DFT results

r2SCAN meta-GGA run on NaHSO4 [Cc] finished: r2SCAN-calculated ε_inf = 2.18
r2SCAN meta-GGA run on Hf5Zr4C [R-3m], no spin finished: formation enthalpy = -0.16 eV/atom
GGA-PBE run on LaPdTe [P4/nmm] finished: formation enthalpy = -1.01 eV/atom
HSE06 hybrid DFT run on KTl3F6 [R3] finished: calculated band gap Eg = 4.28 eV
r2SCAN0 run on KBePO4 [Pna21] finished: net spin moment = 0.00 μ_B/atom
r2SCAN meta-GGA run on α-spodumene (LiAlSi2O6), nonmagnetic calculation finished: formation enthalpy = -3.03 eV/atom; vs measured: LiAlSi2O6 (α spodumene, C2/c): formation enthalpy -730.1 kcal/mol (298 K)
r2SCAN+rVV10 run on TlBiSe2 [Fd-3m] finished: net spin moment = 0.00 μ_B/atom
r2SCAN meta-GGA run on KTlTe [P63/mmc] finished: volume = 35.1 Å³/atom
r2SCAN meta-GGA run on LiIrTe2 [P-3m1] finished: volume = 22.0 Å³/atom
r2SCANh run on MnVCl5 [C2/m] finished: formation enthalpy = -1.74 eV/atom
r2SCAN+U run on BaFe2O4 [C2] finished: density ρ = 4.55 g/cm^3; vs measured: BaFe2O4 (hexagonal, P63/mmc): density 4.78 g/cm³ (298 K, X-ray)
GGA-PBE run on KGaO2 [Pna21] finished: formation enthalpy = -1.82 eV/atom
r2SCAN meta-GGA run on Co2CrTe4 [C2/m] finished: G = 39 GPa, Young modulus = 97 GPa
r2SCAN+D4 run on NiAs-type RhTe finished: volume = 19.8 Å³/atom; vs measured: volume 19.51 Å³/atom (diffraction)
HSE06 hybrid DFT run on YZnGaO4 [R3m] finished: net spin moment = 0.00 μ_B/atom
r2SCAN+rVV10 run on ordered Cs0.5K0.5PS3 [C2] finished: density ρ = 2.61 g/cm^3, energy relative to competing phases = 10 meV atom⁻¹, cohesion energy = 3.54 eV/atom
GGA-PBE run on CsPbVS4 [I222] finished: net spin moment = 0.00 μ_B/atom
HSE06+D3 run on CuI [P3m1] finished: volume = 25.3 Å³/atom; vs measured: CuI (F-43m): volume 27.74 Å³/atom (diffraction)
r2SCAN meta-GGA run on AgNiO2 [C2/m] finished: largest site-resolved magnetic moment = 1.43 μ_B, μ_0M_s = 0.26 T, modulus of the electron spin polarization P(EF) = 100 %; vs measured: AgNiO2 (2H delafossite, charge-ordered tripled cell, P6322): ordered moment 1.552 μB (for Ni, 4 K, neutron powder diffraction)
r2SCAN meta-GGA run on CaZn2N2 [P-3m1] finished: r2SCAN-calculated ε_inf = 7.01
r2SCAN meta-GGA run on CdTiO3 [R3c], gap: HSE06, wavelength: 589, thickness: 500 finished: calculated Kane energy parameter of the lowest vertical band-to-band transition = 0.30 eV
r2SCAN meta-GGA run on Rb2InGaF6 [Fm-3m] finished: net spin moment = 0.00 μ_B/atom
r2SCAN meta-GGA run on CaYHfB6 [P6mm] finished: net spin moment = 0.00 μ_B/atom
r2SCAN meta-GGA run on Rb2NiP2 [I4/mmm] finished: largest site-resolved magnetic moment = 0.25 μ_B, μ_0M_s = 0.00 T, FM stabilisation energy against the most favourable competing order = -3 meV per magnetic atom